Computed values

Nb$_{4}$Li$_{3}$O$_{8}$ (space group P2/m); r2SCAN; formation energy from the elements: -2.60 eV atom⁻¹
HoRh2Si2 (space group I4/mmm); r2SCAN; crystal density: 8.81 g cm⁻³; decomposition energy ΔE$_{d}$ (compound minus competing phases): -102 meV per atom; density of states at the Fermi level: 0.43 per eV per atom
nitrochlorobenzene (space group P1); r2SCAN+D4; mean atomic volume: 10.9 A^3/atom [expt.: volume = 11.08 Å³/atom (90 K, diffraction)]
Ni$_{3}$Mn$_{3}$SbAs$_{2}$ (space group I$\bar{4}$m2); r2SCAN; net magnetization: 1.34 Bohr magnetons per atom
double perovskite cesium silver indium bromide; HSEsol; theoretical minimum direct band gap: 1.25 eV; crystal density: 4.93 g cm⁻³; decomposition energy ΔE$_{d}$ (compound minus competing phases): 5 meV per atom [expt.: optical gap = 2.36 eV (powder, diffuse reflectance)]
manganese antimony telluride (space group R$\bar{3}$m); r2SCAN+rVV10; formation energy from the elements: -0.25 eV atom⁻¹
Ti$_{2}$Ce$_{2}$Ge$_{2}$N (space group I4/mmm); PBE; net magnetization: 0.00 Bohr magnetons per atom
stannite GaZn$_{2}$CuSe$_{4}$; r2SCAN+rVV10; mean atomic volume: 22.0 A^3/atom
manganese sulfate (space group I4$_{1}$/a); r2SCAN+U; largest site-resolved magnetic moment: 4.31 Bohr magnetons; saturation magnetization: 0.00 T; energetic preference for ferromagnetism over the lowest-lying alternative ordering: -2 meV per magnetic atom [expt.: MnSO4 (orthorhombic, Cmcm): ordered moment = 4.8 μB (for Mn, 4.2 K)]
EuS3 (space group Aea2); r2SCAN+rVV10; formation energy from the elements: -1.21 eV atom⁻¹
AuCN (space group P6mm); r2SCAN+rVV10; crystal density: 7.62 g cm⁻³; decomposition energy ΔE$_{d}$ (compound minus competing phases): 396 meV per atom; cohesive energy: 5.06 eV atom⁻¹ [expt.: density = 7.12 g/cm³ (298 K)]
Sc2O3 (space group R-3c); r2SCAN+U; net magnetization: 0.00 Bohr magnetons per atom
lithium aluminum disulfide (space group P4$_{1}$2$_{1}$2); HSE06; theoretical E$_{g}$: 4.85 eV
Mn$_{3}$Ba$_{2}$As$_{4}$ (space group Ibam); HSE06; theoretical E$_{g}$: 0.00 eV
Hg3S2F2 (space group I213); PBE; crystal density: 7.89 g cm⁻³; decomposition energy ΔE$_{d}$ (compound minus competing phases): -36 meV per atom; cohesive energy: 2.05 eV atom⁻¹ [expt.: density = 8.64 g/cm³ (powder, pycnometry)]
DyZnGa2Ge3 (space group P1); r2SCAN; formation energy from the elements: -0.23 eV atom⁻¹
SrNiO2 (space group Cmcm), element: Ni; PBEsol+U+V; average Hubbard interaction ⟨U⟩ by the linear-response (LR) method: 10.10 eV; mean extended Hubbard parameter V for metal–ligand pairs (linear response): 1.26 eV; fraction of d character at the top of the valence band in PBEsol+U+V: 14 %
BeF2 (space group I-4m2); r2SCAN; theoretical E$_{g}$: 9.05 eV
Mn$_{3}$K$_{4}$Br$_{12}$ (space group I4/m); r2SCAN; largest site-resolved magnetic moment: 4.17 Bohr magnetons; saturation magnetization: 0.00 T; energetic preference for ferromagnetism over the lowest-lying alternative ordering: -7 meV per magnetic atom
PaCs$_{2}$F$_{7}$ (space group Pmmn); r2SCAN+rVV10; crystal density: 4.80 g cm⁻³; decomposition energy ΔE$_{d}$ (compound minus competing phases): 53 meV per atom
Sn$_{6}$Fe$_{6}$Gd (space group P6/mmm); r2SCAN; largest site-resolved magnetic moment: 7.28 Bohr magnetons; saturation magnetization: 0.38 T; absolute spin polarisation at the Fermi level: 21 %; energetic preference for ferromagnetism over the lowest-lying alternative ordering: -26 meV per magnetic atom
Ta3O7F (space group Cmm2); PBEsol; formation energy from the elements: -2.95 eV atom⁻¹
RbCuF4 (space group I4/mcm), element: Cu; PBEsol+U+V; average Hubbard interaction ⟨U⟩ by the linear-response (LR) method: 8.18 eV; mean extended Hubbard parameter V for metal–ligand pairs (linear response): 1.32 eV; fraction of d character at the top of the valence band in PBEsol+U+V: 4 %
SnInCsS$_{4}$ (space group P2$_{1}$/m); PBE; mean atomic volume: 30.4 A^3/atom
Th$_{2}$MnS$_{5}$ (space group C2/c); r2SCAN+rVV10; formation energy from the elements: -2.02 eV atom⁻¹
YC7I2 (space group C2/m); r2SCAN+rVV10; crystal density: 4.12 g cm⁻³; decomposition energy ΔE$_{d}$ (compound minus competing phases): 47 meV per atom; cohesive energy: 6.56 eV atom⁻¹; density of states at the Fermi level: 0.12 per eV per atom
CuLa$_{2}$TlO$_{6}$ (space group P2$_{1}$/c); r2SCAN; net magnetization: 0.00 Bohr magnetons per atom
AcLaMo2N6 (space group Pm); r2SCAN+D4; mean atomic volume: 13.3 A^3/atom
AgKSe (space group I4/mmm); PBE; mean atomic volume: 39.2 A^3/atom [expt.: AgKSe (P4/nmm): volume = 25.84 Å³/atom (diffraction)]
CrFe$_{3}$AgSe$_{5}$ (space group Cm); r2SCAN; crystal density: 5.45 g cm⁻³; cohesive energy: 3.68 eV atom⁻¹; density of states at the Fermi level: 0.224 per eV per atom
NiCaNaH$_{6}$ (space group F$\bar{4}$3m); r2SCAN; net magnetization: 0.00 Bohr magnetons per atom
OsSr$_{2}$O$_{5}$ (space group C2/c); r2SCAN; mean atomic volume: 13.9 A^3/atom